DFT results

Calculations on ZnGeN₂ (R-3m) with GGA-PBEsol (remark: doubtful) yield a ⟨ε_∞⟩ of 8.716, a mean κ_lat (T = 300 K) of 6.014 W/m-K, a κ_L (⊥ c, 300 K) of 7.150 W/m-K, a lattice thermal conductivity parallel to c (300 K) of 3.741 W/m-K, an isotropic average of the lattice thermal conductivity tensor at 300 K in the absence of isotopic disorder of 6.109 W/m-K and a directionally averaged long-wavelength refractive index of 2.952. Experimentally, ZnGeN2 (alloy, P63mc) has a refractive index of 2.35 (film, at 632.8 nm, rutile prism coupling).
With GAM, we obtain for Li₂TlInI₄ (P2/m) a ⟨ε_∞⟩ of 5.050 and a directionally averaged long-wavelength refractive index of 2.247.
Calculations on CaBi₂ZrO₆ (R3) (pressure: 6 GPa) with DFT-LDA yield a ⟨ε_∞⟩ of 5.832, a directionally averaged long-wavelength refractive index of 2.415 and a signed birefringence (n_ε − n_ω) of -0.092.
With GGA-PBEsol, we obtain for Zn₆Se₂TeS₃ (P1) a ⟨ε_∞⟩ of 7.108 and a directionally averaged long-wavelength refractive index of 2.666.
With GGA-PBEsol, we obtain for CdInAlSe₃Te (P1) (+2.4% strain applied along the [100] axis) (remark: doubtful) a ⟨ε_∞⟩ of 7.876 and a directionally averaged long-wavelength refractive index of 2.806.
With r²SCAN, we obtain for ordered Ga₀.₂₅Al₀.₇₅P₀.₅Sb₀.₅ (P-4m2) (remark: doubtful) a ⟨ε_∞⟩ of 9.709 and a directionally averaged long-wavelength refractive index of 3.116.
Calculations on SrPb₅Te₆ (C2/m) (under biaxial strain of +4.5% in the (010) plane) with GGA-PBEsol (remark: doubtful) yield a ⟨ε_∞⟩ of 20.00 and a directionally averaged long-wavelength refractive index of 4.472.
Calculations on Cs2SbF5 (Cmcm) with r²SCAN yield a ⟨ε_∞⟩ of 2.424 and a directionally averaged long-wavelength refractive index of 1.557.
Calculations on ordered Mg₀.₂₅Cd₀.₂₅Zn₀.₅Te (P-4m2) with GGA-PBEsol (remark: doubtful) yield a ⟨ε_∞⟩ of 8.034, a mean κ_lat (T = 300 K) of 6.038 W/m-K, a κ_L (⊥ c, 300 K) of 6.693 W/m-K, a lattice thermal conductivity parallel to c (300 K) of 4.728 W/m-K, an isotropic average of the lattice thermal conductivity tensor at 300 K in the absence of isotopic disorder of 6.187 W/m-K and a directionally averaged long-wavelength refractive index of 2.834.
With EV93, we obtain for Cs₃TaS₄ (I-43m) (at the lattice parameters of Tl₃TaS₄) a ⟨ε_∞⟩ of 4.057, a directionally averaged long-wavelength refractive index of 2.014 and a signed birefringence (n_ε − n_ω) of 0.000.
With GGA-PBEsol, we obtain for SrAl₂SnO₆ (R3) a ⟨ε_∞⟩ of 4.135, a directionally averaged long-wavelength refractive index of 2.033 and a signed birefringence (n_ε − n_ω) of -0.081.
Calculations on RaSnCl₅F (Cm) with GGA-PBEsol yield a ⟨ε_∞⟩ of 3.291 and a directionally averaged long-wavelength refractive index of 1.814.
With PBEsol+D3(BJ), we obtain for Ba₂BeN₂ (I4/mmm) (-0.75% strain applied along the [100] axis) (remark: doubtful) a ⟨ε_∞⟩ of 6.877 and a directionally averaged long-wavelength refractive index of 2.622.
Calculations on PbGe₂Te₃ (Cm) (under biaxial strain of +2% in the (001) plane) with GGA-PBEsol (remark: doubtful) yield a ⟨ε_∞⟩ of 37.87 and a directionally averaged long-wavelength refractive index of 6.154.
Calculations on ZnO (I4/m) with r2SCAN+D3(BJ)-ATM yield a ⟨ε_∞⟩ of 3.697 and a directionally averaged long-wavelength refractive index of 1.923. Experimentally, ZnO (P63mc) has an electronic permittivity of 3.7 and a refractive index of 2 (visible).
With r2SCAN+D3(BJ), we obtain for Cu₂SiS₃ (Cmc2₁) (under biaxial strain of +0.75% in the (010) plane) a ⟨ε_∞⟩ of 7.841 and a directionally averaged long-wavelength refractive index of 2.800.
Calculations on Zn₃SbI₃ (Pm) with GGA-PBEsol (remark: doubtful) yield a ⟨ε_∞⟩ of 6.544 and a directionally averaged long-wavelength refractive index of 2.558.
With r²SCAN, we obtain for NaAl2BiO6 (R3) (on the lattice of NaTi2BiO6) (remark: doubtful) a ⟨ε_∞⟩ of 4.861 and a directionally averaged long-wavelength refractive index of 2.205.
Calculations on Mg₃GeC₂N₆ (C2/m) with GGA-PBEsol (remark: doubtful: it relaxed to a cell whose proportions differ from the given one's by over 8%) yield a ⟨ε_∞⟩ of 4.193 and a directionally averaged long-wavelength refractive index of 2.048.
Calculations on ordered Mg₀.₅Zn₀.₅Hf₀.₅Ti₀.₅N₂ (P2/m) (under biaxial strain of +1.2% in the (001) plane) with r²SCAN (remark: doubtful) yield a ⟨ε_∞⟩ of 9.561 and a directionally averaged long-wavelength refractive index of 3.092.
Calculations on Cs₂TiBr₅I (I4mm) (under biaxial strain of +0.5% in the (110) plane) with GGA-PBEsol (remark: doubtful) yield a ⟨ε_∞⟩ of 4.427 and a directionally averaged long-wavelength refractive index of 2.104.
Calculations on Pb₃CdTe₄ (C2/m) with GGA-PBEsol (remark: doubtful) yield a ⟨ε_∞⟩ of 27.98 and a directionally averaged long-wavelength refractive index of 5.290.
With DFT-LDA, we obtain for BaTa₂Se₆ (P-31m) (remark: doubtful) a ⟨ε_∞⟩ of 13.38 and a directionally averaged long-wavelength refractive index of 3.658.
With r2SCAN+D3(BJ)-ATM, we obtain for ordered Cs₂Si₀.₅Ge₀.₅S₃ (Cm) a ⟨ε_∞⟩ of 3.338 and a directionally averaged long-wavelength refractive index of 1.827.